Calculated properties

compound & space group & case & theory & remark & result & lab value \\
\hline
NbRu & Cmmm & - & PW91 & - & theoretical bandgap energy 0.0 eV & - \\
Mn$_{3}$Ge & P6$_{3}$/mmc & - & PET-OMat-S (machine-learned potential) & - & mean atomic volume 12 A^3/atom & - \\
WSeTe & P-3m1 & P-3m1 order with 0% unlike pairs & MACE-MPA-0 (machine-learned potential) & doubtful: it includes the strain energy of another functional's geometry & E$_{form}$ -0.3 eV/atom & - \\
K$_{3}$ZnH$_{5}$ & I4/mcm & - & PBE+D3(BJ) & - & theoretical bandgap energy 3.7 eV & - \\
Cu$_{4}$Cl$_{3}$Br & P3m1 & - & PET-MAD-S 1.6 (machine-learned potential) & - & G$_{Hill}$ 10.41 GPa; Young's modulus (Voigt–Reuss–Hill average) 29.48 GPa; elastic constant C$_{11}$ 71.10 GPa; elastic constant C$_{12}$ 52.09 GPa; elastic constant C$_{13}$ 46.81 GPa; elastic constant C$_{33}$ 89.00 GPa & - \\
Ti$_{2}$HfVSi$_{8}$ & C222 & - & DFT (r2SCAN) & - & electronic DOS in a window of about ±0.4 eV centered on the Fermi energy 0.279 states/eV per atom & - \\
TlPO$_{3}$ & P$\bar{4}$2$_{1}$c & +1% uniaxial strain along [001] & DFT (PBEsol) & - & cell length a 7.556 Å; lattice parameter c 11.18 Å; density 5.895 g/cm^3; average nearest-neighbour interatomic distance 1.773 Å; d$_{min}$(P–first shell) 1.498 Å; d$_{max}$ from P to its first coordination shell 1.625 Å & unstrained TlPO3 (P-421c): a = 7.635, c = 11.087 Å \\
GeSi$_{2}$O$_{6}$ & C222 & on the lattice of TiSi2O6 & DFT (PBEsol) & - & average nearest-neighbour interatomic distance 1.655 Å; mean Ge-site bond distance (CN = 4) 1.760 Å & - \\
K$_{2}$Sn$_{2}$CS & P3m1 & +2.25% shear strain between [1-100] and [0001] & DFT (PBEsol) & - & electronic DOS in a window of about ±0.2 eV centered on the Fermi energy 0.726 states/eV per atom & - \\
Hf4In2BO & P-3m1 & - & DFT (PBEsol) & - & E$_{form}$ -0.9 eV/atom & - \\
Na4RuIrO6 & C2 & at 4 GPa & MACE-MPA-0 (machine-learned potential) & - & mean atomic volume 11 A^3/atom & - \\
PbNb$_{2}$O$_{6}$ & R3 & - & DFT (PBE) & - & cell length a 10.63 Å; lattice parameter c 11.81 Å; density 6.327 g/cm^3; average nearest-neighbour interatomic distance 1.972 Å & PbNb2O6 (phase not stated): density = 6.6 g/cm³ (298 K) \\
Ga5As3Sb2 & R3m & -0.5% biaxial strain in the (0001) plane & DFT (PBE) & - & theoretical bandgap energy 0.0 eV & GaAs0.6Sb0.4 (alloy, F-43m): band gap = 0.95 eV (298 K, E0 transition; flash-evaporated films and bulk samples, optical measurement) \\
ZrPtSe4 & P2/m & - & r²SCAN0 & - & theoretical minimum direct band gap 1.766 eV & - \\
CrTaO$_{4}$ & Cmmm & -3% biaxial strain in the (001) plane, other dimensions held & DFT (PBEsol) & - & net spin moment 0.5 μ_B/atom & - \\
ZnGePAs & R3m & - & DFT (PBE) & - & cell length a 3.991 Å; lattice parameter c 19.36 Å; density 4.550 g/cm^3; average nearest-neighbour interatomic distance 2.408 Å; d$_{min}$(As–first shell) 2.399 Å; d$_{max}$ from As to its first coordination shell 2.414 Å & - \\
LaRu3Si2 & P6/mmm & +4.5% biaxial strain in the (0001) plane, other dimensions held & DFT (r2SCAN) & - & theoretical bandgap energy 0.0 eV & unstrained LaRu3Si2 (phase not stated): band gap = 0 eV (a metal, no gap) \\
InBAlN$_{3}$ & P2$_{1}$ & - & DFT (PBEsol) & - & mean atomic volume 10 A^3/atom & - \\
GeSi$_{3}$ & R3m & - & DFT (PBEsol) & without LO-TO splitting & highest phonon wavenumber at q = 0 (without LO–TO splitting) 491 1/cm & Si0.75Ge0.25 (diamond-type random alloy, Fd-3m): highest zone-centre phonon = 502 cm⁻¹ (film, 300 K, Raman scattering) \\
Gd$_{2}$GeSi & Amm2 & +0.8% biaxial strain in the (001) plane & PET-OMat-S (machine-learned potential) & - & mean atomic volume 23 A^3/atom & - \\
alpha-Ti & - & +1% uniaxial strain along [1-100] & WC & - & electronic DOS in a window of about ±0.2 eV centered on the Fermi energy 1.105 states/eV per atom & - \\
HfV$_{2}$TaN$_{4}$ & P3m1 & on the lattice of HfTi2TaN4 & LDA (VWN) & - & electronic DOS in a window of about ±0.4 eV centered on the Fermi energy 0.495 states/eV per atom & - \\
CaH2 & Fm-3m & at 4.5 GPa & AM05 & - & softest optical mode frequency at q = 0 (negative if unstable) 771.4 1/cm & - \\
MgZnGe$_{2}$O$_{6}$ & R3 & - & MACE-MPA-0 (machine-learned potential) & - & mean atomic volume 10 A^3/atom & - \\
ScTaC2 & R-3m & +1.6% biaxial strain in the (0001) plane, other dimensions held & DFT (PBE) & - & electronic DOS in a window of about ±0.2 eV centered on the Fermi energy 0.150 states/eV per atom; average electron speed at the Fermi level 5.995 10⁵ m/s; strain energy 9.906 meV/atom; mean in-plane normal stress in the tension-positive convention 8.860 GPa & - \\
BaLaBiCl$_{8}$ & C2 & - & DFT-LDA & - & theoretical bandgap energy 3.1 eV & - \\
HfZr2TiO8 & P-4m2 & at 4 GPa & DFT (PBEsol) & - & cell length a 3.510 Å; lattice parameter c 10.19 Å; density 7.102 g/cm^3; average nearest-neighbour interatomic distance 2.024 Å; d$_{min}$(Hf–first shell) 2.042 Å; d$_{max}$ from Hf to its first coordination shell 2.042 Å & - \\
Pb$_{2}$HfTiO$_{6}$ & Imm2 & - & GW (G0W0 from PBE) & doubtful: the step to a band edge, which was taken from another method's bands, may not hold here & theoretical bandgap energy 3.7 eV & - \\
Zr$_{2}$As$_{3}$PS$_{12}$ & Pm & - & DFT (r2SCAN) & - & E$_{form}$ -0.6 eV/atom & - \\
In$_{2}$GaAl$_{3}$N$_{6}$ & P31m & -2.4% uniaxial strain along [0001] & DFT (PBE) & - & mean atomic volume 12 A^3/atom & - \\
rutile PtO$_{2}$ & - & - & DFT-LDA & - & electronic DOS in a window of about ±0.2 eV centered on the Fermi energy 0.504 states/eV per atom & - \\
HfSnSe4 & P-3m1 & - & PBE+D3(BJ) & - & mean atomic volume 25 A^3/atom & - \\